Calculated properties

| crystal | symmetry | method | volume [Å³ per atom] | experimental value |
|---|---|---|---|---|
| alpha-Fe2O3 | R-3c | revPBE | 10.3 | volume 10.06 Å³/atom (diffraction) |
| B2 ZrRu | - | r²SCAN+D4 | 17.2 | volume 17.16 Å³/atom (diffraction) |